monoclinic PdGeTe<sub>3</sub> (C2/m)
functional: rev-vdW-DF2
mean atomic volume: 29.9 Å³ per atom

orthorhombic calcium silver tin nitride Ca<sub>4</sub>AgSnN<sub>2</sub> (Amm2), +1.2% uniaxial strain along [001]
functional: r²SCAN
mean atomic volume: 21.5 Å³ per atom

MnRb3H6 (Fm-3m)
functional: PET-OMat-S (machine-learned potential)
mean atomic volume: 17.0 Å³ per atom

orthorhombic intermetallic Fe<sub>3</sub>Co (Immm), +4.5% biaxial strain in the (010) plane
functional: r²SCAN
mean atomic volume: 12.2 Å³ per atom

B2 IrAl (Pm-3m)
functional: r²SCAN
mean atomic volume: 13.4 Å³ per atom

orthorhombic yttrium scandium indium nitride Y<sub>2</sub>ScInN<sub>4</sub> (Fmmm)
functional: PET-OMat-S (machine-learned potential)
mean atomic volume: 13.5 Å³ per atom

orthorhombic C<sub>4</sub>H<sub>10</sub>N<sub>2</sub>O<sub>4</sub> (P2<sub>1</sub>2<sub>1</sub>2<sub>1</sub>), at 8 GPa
functional: PET-MAD-S 1.6+D3(BJ) (machine-learned potential)
mean atomic volume: 6.4 Å³ per atom
measured: C4H10N2O4 (P212121) at ambient pressure: volume 8.11 Å³/atom (diffraction)

tetragonal intermetallic Ta<sub>8</sub>Ru<sub>3</sub>Mg (P4/mmm)
functional: MACE-MPA-0 (machine-learned potential)
mean atomic volume: 17.3 Å³ per atom

monoclinic ZnCdHg<sub>3</sub>S<sub>2</sub>Te<sub>3</sub> (Pm), +1% biaxial strain in the (001) plane
functional: GGA-PBEsol
mean atomic volume: 29.6 Å³ per atom

cubic intermetallic DyPtPb (F-43m)
functional: MACE-MPA-0 (machine-learned potential)
remark: not the ground state
mean atomic volume: 25.8 Å³ per atom

InGa2Al3As6 (R3)
functional: LDA
mean atomic volume: 23.1 Å³ per atom

tetragonal lead vanadium oxide Pb<sub>2</sub>VO<sub>4</sub> (I4/mmm)
functional: optB88-vdW
mean atomic volume: 14.0 Å³ per atom

β-Li3TaO4 (C2/c), -3% uniaxial strain along [100]
functional: HSE
mean atomic volume: 9.2 Å³ per atom
measured: unstrained Li3TaO4 (C2/c): volume 9.43 Å³/atom (293 K, diffraction)

Ta3Fe2Cu (P4/mmm)
functional: r²SCAN
mean atomic volume: 14.6 Å³ per atom

hexagonal intermetallic EuMg<sub>2</sub> (P6/mmm)
functional: MACE-MPA-0 (machine-learned potential)
remark: doubtful: it relaxed to a cell whose proportions differ from the given one's by over 8%
mean atomic volume: 29.9 Å³ per atom
measured: EuMg2 (P63/mmc): volume 30.40 Å³/atom (diffraction)

tetragonal potassium copper sulfide KCu<sub>4</sub>S<sub>3</sub> (P4/mmm)
functional: GGA-PBEsol
mean atomic volume: 16.7 Å³ per atom

orthorhombic cesium niobium oxide Cs<sub>3</sub>NbO<sub>4</sub> (Imm2)
functional: GGA-PBEsol
mean atomic volume: 25.5 Å³ per atom

tetragonal magnesium vanadium oxide Mg<sub>4</sub>VO<sub>5</sub> (I4/m), spins parallel
functional: r2SCAN-L
mean atomic volume: 9.4 Å³ per atom

C8H6N2O2Te4 (P-1)
functional: BEEF-vdW
mean atomic volume: 16.7 Å³ per atom

hexagonal intermetallic Li<sub>3</sub>Bi (P6<sub>3</sub>/mmc)
functional: GGA-PBEsol
mean atomic volume: 20.6 Å³ per atom

orthorhombic CaCl<sub>2</sub> (Pnnm)
functional: GGA-PBEsol
mean atomic volume: 27.3 Å³ per atom
measured: volume 28.09 Å³/atom (diffraction)

Zr3Ga3Al2 (Pmmm)
functional: mBEEF
mean atomic volume: 18.1 Å³ per atom

tetragonal intermetallic ZrPt<sub>6</sub>Ag (P4/mmm), +2.4% biaxial strain in the (001) plane
functional: PET-OMat-S (machine-learned potential)
mean atomic volume: 16.5 Å³ per atom

L12 HfPt3 (Pm-3m)
functional: vdW-DF-cx
mean atomic volume: 16.0 Å³ per atom
measured: HfPt3 (P63/mmc): volume 15.83 Å³/atom (diffraction)